First-principles data

crystal  symmetry  system  method  remark  result  lab value
HfPtSe₂Te₂  C2/m  -  vdW-DF2  -  average DOS within approximately ±0.4 eV of the Fermi level 0.299 states/eV per atom  -
Sr₄SbTe₂Cl  I4/mmm  +2.4% biaxial strain in the (100) plane  SevenNet-0+D3(BJ) (machine-learned potential)  -  total energy per atom referenced to zero strain 8.839 meV/atom; average in-plane stress (tensile positive) 1.634 GPa  -
layered perovskite LiLaTiO₄  -  -  CAM-B3LYP  -  theoretical smallest direct gap 7.310 eV  -
ordered Mg₀.₅Cd₀.₂₅Zn₀.₂₅Te  Pmm2  +3.38% shear strain between [010] and [100]  MN12-SX  -  theoretical smallest direct gap 2.317 eV  -
AlN  -  -  AFQMC  -  cohesive energy 5.853 eV/atom  cohesive energy = 5.85 eV per atom (with the zero-point energy taken out)
Fe₃CoNi₂Zn₂N₂  Fmmm  -  PBEsol  -  atomic volume 10 Å³ per atom  -
KCuAgBiCl₆  R3  -  r2SCAN  -  static dielectric constant κ 8  -
C  Fd-3m  -1.2% biaxial strain in the (110) plane  r2SCAN  without LO-TO splitting  top zone-centre optical mode 1368 cm-1  unstrained C (diamond, Fd-3m): highest zone-centre phonon = 1332 cm⁻¹ (single crystal, Raman)
alpha-TeO₂  -  -  HISS+SOC  -  theoretical smallest direct gap 4.700 eV  smallest direct gap = 3.79 eV (alpha-TeO2 (paratellurite), powder, diffuse reflectance spectroscopy)
VTa₄NbC₆  P3̄m1  -  PET-OMAD-S (machine-learned potential)  -  stiffness matrix element C44 205.3 GPa; Voigt-Reuss-Hill Poisson ratio ν_VRH 0.270; vL (polycrystal) 6.451 km/s; transverse acoustic velocity vT in polycrystalline form 3.624 km/s; Debye temperature from elastic wave velocities 546.5 K  -
BAl₂P₃  Immm  -  HSE03  -  atomic volume 14 Å³ per atom  -
Be₂SrAs₂  P3̄m1  -  PET-MAD-S 1.6 (machine-learned potential)  -  frequency of the lowest Γ-point optical mode (negative values denote imaginary frequencies) 82.90 cm-1  -
FeTe₅  C2/m  -  PBEsol  -  enthalpy of formation 0.1 eV/atom  -
WSTe  R3m  -  HSE06+D3(BJ)  -  theoretical smallest direct gap 1.986 eV  -
ordered Mg₀.₂₅Cd₀.₇₅S  C2/m  -  OFR2  -  theoretical electronic band gap 0.7 eV  -
BaPtZn  P6̄m2  -  BLYP  -  Debye temperature from elastic wave velocities 183.5 K  -
AgCu₂Al  I4/mmm  -  LDA  -  enthalpy of formation -0.1 eV/atom  -
CrAg3S4  P-43m  on the lattice of CrAg3Se4  HSE06  doubtful  frequency of the lowest Γ-point optical mode (negative values denote imaginary frequencies) 31.68 cm-1  -
HfNb₃S₆  R3̄  -  PBEsol  -  frequency of the lowest Γ-point optical mode (negative values denote imaginary frequencies) 74.57 cm-1  -
ScTiN  P6̄m2  on the lattice of ScZrN  PET-OMat-S (machine-learned potential)  -  frequency of the lowest Γ-point optical mode (negative values denote imaginary frequencies) 43.65 cm-1  -
Hf₂ZrAl  P4/mmm  -  PBEsol  -  Debye temperature from elastic wave velocities 313.4 K  -
HfTiNbSn  P4mm  -  r2SCAN+SOC  -  average DOS within approximately ±0.2 eV of the Fermi level 0.660 states/eV per atom; average vF 3.872 10⁵ m/s  -
Hf₂ZrGa₃Al₆  Fmmm  -  PBEsol  -  atomic volume 17 Å³ per atom  -
ordered In₀.₂Al₀.₈P  Cm  -  HSE06  -  incompressibility 86 GPa  -